Computed values

BaBiAsO₆ (No. 149) by mBJ -> mean electron mass 0.74 m_e
Nb-Ir compound Nb₇Ir (No. 166) by r2SCAN meta-GGA -> density of states within about 0.4 eV of the Fermi level 0.801 states/eV per atom
In₃Ag₂Co₂Sb₃ (indium silver cobalt antimonide) (No. 156), under an applied pressure of 8 GPa by OFR2 -> density of states within about 0.2 eV of the Fermi level 0.464 states/eV per atom
YFeO₃ (yttrium orthoferrite) (No. 167) by SCAN+rVV10 -> volume 11.2 Å³/atom; vs experiment: YFeO3 (Pnma): volume 11.19 Å³/atom (diffraction)